Computed values

With PBEsol+U, we obtain for monoclinic Li$_{3}$SbNi$_{2}$O$_{6}$ [#15] a maximum spin magnetic moment on a single atom of 1.687 Bohr magnetons. Experimentally, Li3SbNi2O6 (C2/m) has an ordered moment of 1.62 μB (for Ni, low-temperature neutron powder diffraction). Calculations on alpha-chromia (+1% biaxial strain in the (10-10) plane) with r2SCAN+rVV10 yield a maximum spin magnetic moment on a single atom of 2.799 Bohr magnetons. Experimentally, unstrained Cr2O3 (corundum, R-3c) has an ordered moment of 2.76 μB (for Cr, extrapolated to 0 K). With PBE+U, we obtain for monoclinic Cr$_{3}$Zn$_{2}$SbO$_{8}$ [#12] a maximum spin magnetic moment on a single atom of 2.940 Bohr magnetons. With DFT (PBEsol), we obtain for monoclinic Sn$_{2}$Cu$_{2}$Ni$_{3}$Co [#6] (+2.4% biaxial strain in the (010) plane, other dimensions held) (remark: doubtful) a maximum spin magnetic moment on a single atom of 0.625 Bohr magnetons.